Computed values

| Compound | Space group | experiment | Method | V/N [Å3/atom] |
|---|---|---|---|---|
| PbVO₃Cl | Pnma, #62 | - | MS2 | 15.9 |
| NdN (neodymium nitride) | Fm-3m, #225 | volume 16.87 Å³/atom (diffraction) | r²SCAN+D4 | 17.0 |